Calculated properties

* ordered Si$_{0.5}$Ge$_{0.5}$ (#62), +1% uniaxial strain along [010]: PBE0 calculated band gap 1.46 eV [measured: Si0.5Ge0.5 (alloy, amorphous): optical gap = 1.43 eV (film, hydrogenated a-Si,Ge:H, about 50 at.% Ge, magnetron sputtered, Tauc plot)]
* VNbN$_2$ (#156): revPBE calculated band gap 0.00 eV
* Zn$_2$As$_3$I (#15): HSE06@PBE calculated band gap 1.59 eV
* Ni$_3$Ag$_2$CuSn$_2$ (#6): r2SCAN meta-GGA calculated band gap 0.00 eV
* TiNbRu$_2$ (#123), -1% biaxial strain in the (001) plane: WC calculated band gap 0.00 eV
* CuMgAsBr, two-dimensional structure: PBEsol+SOC calculated band gap 0.00 eV
* ordered Hf$_{0.75}$Zr$_{0.25}$Se$_2$, two-dimensional structure: DFT-LDA calculated band gap 0.46 eV
* CuPt-ordered Ga$_{0.5}$Al$_{0.5}$As (#160), +1.5% uniaxial strain along [0001]: DFT-LDA calculated band gap 0.82 eV
* Fe5PtNi4 (P4/mmm), +5.4% shear strain between [100] and [001]: r2SCAN meta-GGA calculated band gap 0.00 eV
* ordered Ta$_{0.5}$Nb$_{0.5}$Si (#166): DFT-LDA calculated band gap 0.00 eV
* ReVS4 (P-6m2): MS2 calculated band gap 0.00 eV
* AlBAs2, sheet, on the lattice of AlBP2: HSE06 hybrid DFT calculated band gap 2.13 eV
* TaNb$_2$W$_4$Al (#123), +3.6% biaxial strain in the (110) plane, other dimensions held: DFT-LDA calculated band gap 0.00 eV
* wurtzite GaAs (P63mc): HSE06 hybrid DFT calculated band gap 0.94 eV [measured: GaAs (ZnS type, F-43m): band gap = 1.35 eV (298 K)]
* CsSrF3 (Pm-3m): HSE06@PBE calculated band gap 8.52 eV
* Mo3TlTe3 (P63/m): HSE06 hybrid DFT calculated band gap 0.00 eV
* SiO$_2$ (#227), +3.6% uniaxial strain along [001], other dimensions held: r2SCAN meta-GGA calculated band gap 5.90 eV [measured: unstrained SiO2 (phase not stated): band gap = 9.0 eV (300 K)]
* ordered InSe$_{0.75}$S$_{0.25}$ (#156), +0.5% uniaxial strain along [1-100]: DFT-LDA (remark: doubtful: the gap is so narrow that the bands may be crossed or inverted) calculated band gap 0.14 eV
* BiAsO$_4$ (#82), at 1 GPa: DFT (PBEsol) (remark: doubtful) calculated band gap 3.18 eV
* TiO$_2$ (#227), at 3 GPa: DFT (PBE) calculated band gap 3.36 eV [measured: TiO2 (phase not stated) at ambient pressure: band gap = 3.2 eV (pure)]
* NbN (#109): HSE06 hybrid DFT calculated band gap 0.85 eV [measured: NbN (phase not stated): band gap = 0 eV (a metal, no gap)]
* rock-salt NaF (Fm-3m): GLLB-SC calculated band gap 12.48 eV [measured: band gap = 11.0 eV]
* SnCdO2 (P21/m): r2SCAN+rVV10 calculated band gap 0.61 eV
* HfNiSi (#216), -2.25% biaxial strain in the (001) plane: PW91 calculated band gap 0.67 eV
* CdHgAsI (#160), +2.25% biaxial strain in the (11-20) plane, other dimensions held: PBE+D3(BJ) calculated band gap 0.00 eV
* GaAlAsSb (#160), at 3 GPa: PBE0@PBE calculated band gap 1.70 eV
* CrTiCO (Cm), on the lattice of CrTiCN: DFT (PBEsol) calculated band gap 0.00 eV
* Mn3Co2NiSi6 (Cmmm): DFT (PBEsol) calculated band gap 0.00 eV
* BaCaSb$_4$O$_{12}$ (#162), -0.8% biaxial strain in the (0001) plane: DFT (PBEsol) calculated band gap 3.04 eV
* InGaN2 (R3m): DFT (PBEsol) (remark: doubtful: the gap is so narrow that the bands may be crossed or inverted) calculated band gap 0.08 eV [measured: In0.5Ga0.5N (alloy, wurtzite, P63mc): band gap = 1.75 eV (film, 295 K, optical absorption)]
* MnTe (#194), -1% biaxial strain in the (0001) plane: WC calculated band gap 0.00 eV [measured: MnTe (P63/mmc): band gap = 1.3 eV (roughly, an indirect gap, at liquid-helium temperature, on a bulk sample)]
* PdPtGeSi (Pm), +1.5% biaxial strain in the (001) plane, other dimensions held: DFT (PBE) calculated band gap 0.00 eV